{"formula": "ordered Sn0.5Si0.5O2", "sg": "P2", "xc": "r²SCAN+D3(BJ)", "remark": "doubtful: it includes the strain energy of another functional's geometry", "formation energy [eV/atom]": -2.27}
{"formula": "LuAu2In intermetallic", "sg": "Fm-3m", "xc": "PET-OMat-S (machine-learned potential)", "formation energy [eV/atom]": -0.68}
{"formula": "β-N4Si3", "xc": "SevenNet-l3i5 (machine-learned potential)", "formation energy [eV/atom]": -1.14, "measured": "formation enthalpy = -828 kJ/mol, or -1.226 eV/atom (powder, 298.15 K, fluorine combustion calorimetry)"}
{"formula": "AgSbS3", "sg": "C2/m", "xc": "r2SCAN", "formation energy [eV/atom]": -0.08}
{"formula": "CoNiAl2 intermetallic", "sg": "Pmma", "xc": "r2SCAN", "remark": "doubtful: it includes the strain energy of another functional's geometry", "formation energy [eV/atom]": -0.61}
{"formula": "Ag3Cu3Sn2 intermetallic", "sg": "Pmm2", "xc": "r²SCAN+rVV10", "remark": "doubtful: it includes the strain energy of another functional's geometry", "formation energy [eV/atom]": 0.08}
{"formula": "Ag2PdSn intermetallic", "sg": "Pmmn", "xc": "r2SCAN", "formation energy [eV/atom]": -0.17}
{"formula": "Cr3Si-type AlNb3", "xc": "LDA", "formation energy [eV/atom]": -0.18, "measured": "formation enthalpy = -77 kJ/mol, or -0.2 eV/atom (powder, 298 K, Knudsen effusion vapour pressure)"}